pyrochlore-type La$_2$Zr$_2$O$_7$ (+2.4% biaxial strain in the (111) plane) was studied in DFT (PBEsol), where its mean atomic volume equals 14.5 A^3/atom. Experimentally, unstrained La2Zr2O7 (Fd-3m) has a volume of 14.35 Å³/atom (diffraction).
EuZnSbF [P4/nmm] (+1.5% shear strain between [001] and [100]) was studied in SevenNet-0 (machine-learned potential), where its strain energy per atom equals 0.198 meV/atom and its shear stress component equals 0.200 GPa.
Within hybrid DFT (HSE06), AlIn$_2$GaP$_3$Sb [Pm] (-0.8% biaxial strain in the (001) plane) is found to have a calculated direct band gap of 1.099 eV, a strain energy per atom of 1.543 meV/atom and a mean in-plane stress (negative in compression) of -1.245 GPa.
Within PET-OMat-S (machine-learned potential), Co$_3$PtPdNi$_7$ [Fmmm] is found to have a formation energy from the elements of 0.00 eV per atom.
Ir$_3$Au [I4/mmm] was studied in DFT (r2SCAN) (remark: doubtful), where its average electron speed at the Fermi level equals 4.006 10⁵ m/s.
Within hybrid DFT (HSE06), Pt$_9$AuSn$_2$ [P4/mmm] is found to have a bulk modulus of 227 GPa.
Mg$_2$Hg$_2$SSe$_3$ [R3m] was studied in DFT (r2SCAN), where its mean atomic volume equals 27.0 A^3/atom.
Mn2AlPt [P4/mmm] was studied in hybrid DFT (HSE06) (remark: not the ground state), where its formation energy from the elements equals -0.59 eV per atom.
Within WC, TaSb [P2$_1$3] (on the lattice of ScSb) is found to have a calculated energy gap of 0.00 eV.
BaPb$_2$Ag$_3$O$_6$ [C2/m] was studied in rSCAN, where its calculated energy gap equals 0.00 eV.
Ba$_4$TiRu$_3$O$_{12}$ [R-3m] (at 7.5 GPa) was studied in r2SCAN+SOC (remark: doubtful: the average over energy may be far from the value at the Fermi level itself, and can even change the other way), where its density of states within about 0.4 eV of the Fermi energy equals 0.301 states/eV per atom.
Within r2SCAN+rVV10, GeBi2Sb2Se7 [P-3m1] is found to have a formation energy from the elements of -0.32 eV per atom.